V2TaCN2 (space group Amm2, no. 38), -2.4% (001) biaxial strain by PET-OMAD-S (machine-learned potential) => volume per atom 9.0 A^3/atom
W3MoSi8 (space group C2/m), -1.5% biaxial strain in the (010) plane by PET-OMat-S (machine-learned potential) => volume per atom 13.3 A^3/atom
BP (space group R-3m, no. 166) by LDA => volume per atom 11.4 A^3/atom; vs measured: BP (F-43m): volume 11.68 Å³/atom (diffraction)
BeCl2 (space group Fm-3m, no. 225) by rev-vdW-DF2 => volume per atom 17.7 A^3/atom; vs measured: BeCl2 (Ibam): volume 22.58 Å³/atom (diffraction)
TiTa2HfSi4 (space group R3m, no. 160) by PBEsol => volume per atom 16.9 A^3/atom
In2Ca (space group P6_3/mmc, no. 194) by optB88-vdW => volume per atom 27.8 A^3/atom
ZnHgSb (space group P4/nmm, no. 129) by r²SCAN => volume per atom 25.9 A^3/atom
TaHfN2 (space group Amm2, no. 38) by r²SCAN => volume per atom 11.1 A^3/atom
h-BN (space group P63/mmc), -1.2% biaxial strain in the (0001) plane by rev-vdW-DF2 => volume per atom 8.7 A^3/atom; vs measured: unstrained BN (P63/mmc): volume 9.04 Å³/atom (diffraction)
Mo5Nb2 (space group Fmmm, no. 69), +1% axial strain in the [100] direction by PBEsol => volume per atom 16.0 A^3/atom
tetragonal WO3 (space group P4/ncc, no. 130) by PET-OMat-S (machine-learned potential) => volume per atom 14.3 A^3/atom; vs measured: volume 13.74 Å³/atom (diffraction)
δ-SnAu (space group P6_3/mmc, no. 194), +1% axial strain in the [1-100] direction by PBEsol => volume per atom 23.3 A^3/atom; vs measured: unstrained SnAu (P63/mmc): volume 22.35 Å³/atom (diffraction)
Mo3WN4 (space group P6_3mc, no. 186) by PET-MAD-S 1.6 (machine-learned potential) => volume per atom 10.1 A^3/atom
ZnPbSe2 (space group R-3m, no. 166) by PBEsol => volume per atom 23.0 A^3/atom
K2CuFeCl6 (space group P4/mmm) by PBE => volume per atom 24.1 A^3/atom
Zr2La2O7 (space group Cmc2_1, no. 36) by SevenNet-l3i5 (machine-learned potential) => volume per atom 15.3 A^3/atom; vs measured: Zr2La2O7 (Fd-3m): volume 14.26 Å³/atom (diffraction)
RuS2 (space group Pnnm, no. 58) by r2SCAN+D3(BJ) => volume per atom 15.2 A^3/atom; vs measured: RuS2 (Pa-3): volume 14.72 Å³/atom (diffraction)
rock-salt HfN by LDA => volume per atom 11.1 A^3/atom; vs measured: volume 11.53 Å³/atom (diffraction)
PdLi2H4 (space group I4/mmm, no. 139) by PBEsol => volume per atom 9.0 A^3/atom
ScYN2 (space group Cm, no. 8) by PET-OMat-S (machine-learned potential) => volume per atom 13.2 A^3/atom
2H-SiC, -0.75% (0001) biaxial strain by GFN1-xTB (tight binding) => volume per atom 11.2 A^3/atom; vs measured: unstrained SiC (P63mc): volume 10.34 Å³/atom (diffraction)
Ga2ScAlO6 (space group P1) by PBEsol => volume per atom 10.8 A^3/atom
VNb2TaO10 (space group P4mm, no. 99) by SevenNet-l3i5 (machine-learned potential) => volume per atom 18.6 A^3/atom
SnGe3Br8 (space group P-6m2, no. 187) by LDA => volume per atom 30.4 A^3/atom
Sn3GeO8 (space group P2) by PBEsol => volume per atom 11.3 A^3/atom
SnHfS2Se2 (space group P2/m, no. 10) by PET-OMat-S+D3(BJ) (machine-learned potential) => volume per atom 23.7 A^3/atom
Ag3CuS2 (space group Ibam) by PBEsol => volume per atom 19.9 A^3/atom; vs measured: Ag3CuS2 (I41/amd): volume 18.41 Å³/atom (diffraction)
Al2B2N3Sb (space group P3m1), at 5 GPa by PBEsol => volume per atom 10.8 A^3/atom
NiRbP3O9 (space group R3, no. 146) by MACE-MPA-0 (machine-learned potential) => volume per atom 15.7 A^3/atom
CuAu-ordered Ga2AsSb (space group P-4m2, no. 115) by PET-MAD-S 1.6 (machine-learned potential) => volume per atom 25.8 A^3/atom
defect chalcopyrite In2ZnTe4 by PET-OMAD-S (machine-learned potential) => volume per atom 32.6 A^3/atom
ScGe2SbTe5 (space group P3m1, no. 156) by vdW-DF => volume per atom 32.6 A^3/atom